{"formula": "Sc8Ti9WB36", "sg": "R-3m", "xc": "PBEsol", "mean atomic volume [A^3/atom]": 8.9}
{"formula": "MgHg7Cd24Se32", "sg": "P-43m", "xc": "r²SCAN+rVV10", "crystal density [g cm⁻³]": 6.07, "energy above the convex hull of competing phases [meV/atom]": 9, "cohesive energy [eV per atom]": 2.58}
{"formula": "(100)-oriented La2Ni21B6 surface", "sg": "Fm-3m", "xc": "r²SCAN", "surface formation energy [J/m^2]": 1.81}
{"formula": "inverse spinel NiAl2O4", "sg": "Imma", "xc": "r²SCAN+U", "largest atom-resolved magnetic moment [μ_B]": 1.67, "J_s [T]": 0.00, "min(E_non-FM) − E_FM [meV per magnetic atom]": -7}
{"formula": "SrMgP2O7", "sg": "P21/c", "xc": "r²SCAN", "bulk modulus B_0 [GPa]": 68}
{"formula": "(170)-oriented Cr2B3 surface", "sg": "Cmcm", "xc": "r²SCAN", "surface formation energy [J/m^2]": 2.39}
{"formula": "Y5S7", "sg": "C2/m", "xc": "r²SCAN", "elongation of the crystal's equilibrium form": 1.02, "flatness of the Wulff polyhedron": 1.076, "largest {hkl} Wulff area fraction [%]": 55, "area-weighted mean surface energy from the Wulff construction [J/m^2]": 0.69, "energy of formation for a particle 5 nanometres in size [eV per atom]": -2.259, "ECS sphericity": 0.86}
{"formula": "mullite-type Bi2Fe4O9", "xc": "r²SCAN", "mean atomic volume [A^3/atom]": 13.6, "experiment": "volume 13.34 Å³/atom (diffraction)"}
{"formula": "(110)-oriented HfGe2O6 surface", "sg": "C2/c", "xc": "r²SCAN", "surface formation energy [J/m^2]": 0.90}
{"formula": "Ag2IF·H2O", "sg": "P21", "xc": "r²SCAN+D4", "shear modulus G [GPa]": 10, "Young modulus [GPa]": 27}
{"formula": "(011)-oriented AuCd-type NbPt surface", "xc": "r²SCAN", "electron work function [eV]": 4.54}
{"formula": "Zr4Ir2N", "sg": "Fd-3m", "case": "(111) surface", "xc": "r²SCAN", "r2SCAN-calculated energy of nondissociative adsorption of H2O [eV]": -0.96}
{"formula": "SmCuO2", "sg": "R-3m", "xc": "an optimally tuned hybrid", "remark": "4f levels left out", "computed E_gap [eV]": 4.46}
{"formula": "Ti3MnB4", "sg": "Pmmm", "case": "(013) surface", "xc": "r²SCAN", "surface formation energy [J/m^2]": 2.90}
{"formula": "Zr2Co12P7", "sg": "P-6", "xc": "r²SCAN", "total magnetic moment per atom [μB per atom]": 0.35}
{"formula": "TbNbRu2", "sg": "P4/mmm", "xc": "r²SCAN", "E_f [eV per atom]": -0.38}
{"formula": "PdCu3Ga8", "sg": "Pm-3m", "xc": "MS2", "crystal density [g cm⁻³]": 7.38, "total density of states (TDOS) at E_F [per eV per atom]": 0.29}
{"formula": "Li2HfTeO6", "sg": "R3", "xc": "QSGW with the vertex", "QP energy gap at the vertex-corrected QSGW level [eV]": 6.59, "minimum direct band gap from QSGW with vertex corrections [eV]": 6.96, "experiment": "band gap 3.98 eV (powder)"}
{"formula": "V2C", "sg": "P-3m1", "xc": "PBEsol", "total magnetic moment per atom [μB per atom]": 0.00}
{"formula": "Ba2PrSbO6", "sg": "R-3", "xc": "r²SCAN", "crystal density [g cm⁻³]": 6.57, "energy above the convex hull of competing phases [meV/atom]": -80, "experiment": "Ba2PrSbO6 (Fm-3m): density 6.676 g/cm³"}
{"formula": "β′-MoO3", "sg": "P21/c", "xc": "r²SCAN", "crystal density [g cm⁻³]": 4.46, "energy above the convex hull of competing phases [meV/atom]": -33, "cohesive energy [eV per atom]": 5.61, "experiment": "MoO3 (Pnma): density 4.69 g/cm³ (298 K); MoO3 (rhombic, Pnma): cohesive energy 5.5367 eV per atom (0 K)"}
{"formula": "AuPSe", "sg": "Pnma", "xc": "r²SCAN", "crystal density [g cm⁻³]": 7.67, "energy above the convex hull of competing phases [meV/atom]": 122, "cohesive energy [eV per atom]": 3.13, "total density of states (TDOS) at E_F [per eV per atom]": 0.13}
{"formula": "ScMn2Al5", "sg": "I4/mmm", "xc": "r²SCAN, from the Fermi surface", "mean free-carrier plasma frequency ω_pl [eV]": 2.86}
{"formula": "Ta3Te2", "sg": "I4/mmm", "xc": "r²SCAN+rVV10", "exfoliation energy [meV Å⁻²]": 30.3, "E_exf (no vdW term) [meV Å⁻²]": 8.07}